Computed values

| Crystal | Symmetry | Case | Method | Calculated maximum gap around the Fermi energy [eV] | Calculated energy of the lowest unoccupied state relative to the highest occupied state [eV] | measured |
|---|---|---|---|---|---|---|
| SrO2 | Cmcm | - | HSE06 | 4.449 | 4.449 | - |
| okayamalite (Ca2B2SiO7) | - | sulfur incorporated on the oxygen sublattice (next to 2 B), 1 in 28 | DSH | 7.680 | 7.680 | - |
| Ge6SSeTe4 | Pm | neutral selenium-on-germanium antisite (next to 1 S), 24-atom cell | HSE06 | 0.394 | 0.394 | - |
| Na2CdSnS4 | I-4 | calcium incorporated on the sodium sublattice (site 2 of 2), 1 in 8 | HSE06 | 2.771 | 0.000 | - |
| KNa2Au3P2 | R-3m | neutral vacant sodium site, 32-atom cell | HSE06 | 0.845 | 0.000 | - |
| Sb6SeTe8 | - | neutral vacant antimony site (next to 1 Se and 5 Te) in a sheet, 30-atom cell | r2SCAN | 0.434 | 0.000 | - |
| Sr2AlO3H | I4mm | - | SCAN0 | 6.287 | 6.287 | - |
| orthorhombic MgGeN2 | - | - | MS2 | 3.013 | 3.013 | MgGeN2 (Pna21): band gap 4.28 eV (film, optical transmittance) |